DFT results

PET-OMAD-S (machine-learned potential) gives AgAuS (silver gold sulfide) (Cmcm) a formation energy from the elements of 0.07 eV/atom.
PBEsol predicts that intermetallic TiTaMo2 (P4mm) has a formation energy from the elements of -0.09 eV/atom.
LDA predicts that delta-TiCu (P4/mmm) (remark: doubtful: it includes the strain energy of another functional's geometry) has a formation energy from the elements of -0.08 eV/atom. As measured, TiCu (P4/nmm) has a formation enthalpy of -22.25 kJ/mol (calorimetry).
LAK gives half-Heusler PtSnTi a formation energy from the elements of -0.88 eV/atom.
PBE gives ordered NaI0.25Cl0.75 (Pm-3m) a formation energy from the elements of -1.67 eV/atom.
r2SCAN predicts that INaS4 (I41/amd) (remark: doubtful) has a formation energy from the elements of -0.16 eV/atom.
LDA predicts that ordered YSc0.5Al0.5N2 (R-3m) has a formation energy from the elements of -1.88 eV/atom.
r2SCAN predicts that TaIrCo2 (P4/mmm) has a formation energy from the elements of -0.30 eV/atom.
PW91 gives TiZr2N3 (titanium zirconium nitride) (I4/mmm) a formation energy from the elements of -1.97 eV/atom.
PBE gives LuAuGe (P63mc) (remark: doubtful: it includes the strain energy of another functional's geometry) a formation energy from the elements of -0.74 eV/atom.
PBEsol gives TaVC2 (tantalum vanadium carbide) (P-6m2) a formation energy from the elements of -0.37 eV/atom.
PET-OMat-S (machine-learned potential) gives AlAs2Ga2P (I-4m2) a formation energy from the elements of -0.40 eV/atom.